When SrCa3Ni (P-1) is calculated with r2SCAN+rVV10, the bulk modulus B is 20 GPa.
We ran r2SCANh on CdZn15Ti16O48 (R3) and found that its calculated Eg (with SOC) is 4.20 eV, its density ρ is 5.32 g/cm^3 and its energy above the lowest-energy combination of other phases is 39 meV per atom.
We ran r2SCAN+rVV10 on BaCu3Se3 (C2/m) and found that its magnetization M is 0.0 μB/atom.
We ran r²SCAN on NaTl-type LiCd and found that its magnetization M is 0.0 μB/atom.
We ran r2SCAN+U on V_O[0] in Pb5HfTi4O15 (Cm) and found that its vacancy-induced change in total magnetic moment is 0.00 μB.
When KLiBi2S4 (R-3m) is calculated with r2SCAN+rVV10, the bulk modulus B is 47 GPa.
When a (101)-oriented surface of Mn2ScO4 (Imma) is calculated with r²SCAN (remark: perhaps lowered by a distortion), the surface energy per unit area is 1.1 J/m2.
We ran r²SCAN on Zr3GeC2 (P6_3/mmc) and found that its modulus of rigidity is 116 GPa and its modulus of elasticity in tension is 284 GPa.
When GeSiS4 (I222) is calculated with HSE, the calculated minimum direct band gap is 4.03 eV, the calculated Eg (with SOC) is 3.76 eV, the density ρ is 1.94 g/cm^3 and the energy above the lowest-energy combination of other phases is 15 meV per atom.
We ran HSE on GaAl3N4 (Pm) and found that its calculated minimum direct band gap is 4.95 eV, its calculated Eg (with SOC) is 4.95 eV, its density ρ is 4.04 g/cm^3 and its energy above the lowest-energy combination of other phases is 4 meV per atom. In experiments on Al0.75Ga0.25N (alloy, wurtzite, P63mc), the band gap is 5.25 eV (film, 300 K, deep-UV photoluminescence).
We ran r²SCAN on a (21-31)-oriented surface of CaLa3AlS7 (P6_3) and found that its surface energy per unit area is 0.7 J/m2.
When GeSiTe3 (P-1) is calculated with r2SCAN+rVV10, the calculated VBM–CBM gap is 1.1 eV.
When PdV2O6 (C2/c) is calculated with r2SCAN+U, the magnetization M is 0.0 μB/atom.
When interstitial Mg in Y3IrO6 (R-3) is calculated with the study of a defect (r2SCAN, against HSE06's band edges), the ΔEf of the defect at midgap under optimal growth conditions for its formation is 3.21 eV and the ΔEf of the interstitial (EF at mid-gap, μ of the pure element) is -1.24 eV.
When Ca3Pd2Zn2P4 (P-3m1) is calculated with r²SCAN, the formation energy from the elements is -1.0 eV atom⁻¹.
When Li6V2O7 (C2/c) is calculated with r2SCAN+rVV10, the bulk modulus B is 131 GPa.
When Zn4TeSe3 (Pmm2) is calculated with HSE, the calculated VBM–CBM gap is 2.0 eV.
When Ti10O13 (C2/m) is calculated with GGA-PBEsol, the cell volume per atom is 10 A^3/atom.
We ran HSE on Zn4Fe4CrRh3O16 (C2/m) and found that its cell volume per atom is 11 A^3/atom.
We ran GGA-PBEsol on Co3In2O8 (C2/m) and found that its formation energy from the elements is -1.3 eV atom⁻¹.
When Zr5N6 (C2/m) is calculated with DFT-LDA, the magnetization M is 0.0 μB/atom.
We ran r²SCAN on Nb4CuSi (P4/mcc) and found that its bulk modulus B is 193 GPa.
We ran r²SCAN on Hf5NiAl3 (P6_3/mcm) and found that its elongation of the equilibrium crystal shape is 1, its flatness of the Wulff construction is 1.06, its area-weighted mean surface energy from the Wulff construction is 1.83 J/m2, its formation energy ΔEf for a 5 nm crystallite is -0.061 eV atom⁻¹ and its Wulff shape sphericity Ψ is 0.97.
We ran r²SCAN on ZrCo2Si2 (I4/mmm) and found that its density ρ is 6.63 g/cm^3, its energy above the lowest-energy combination of other phases is -51 meV per atom, its E_coh is 5.64 eV atom⁻¹ and its total DOS at the Fermi energy is 0.41 per eV per atom.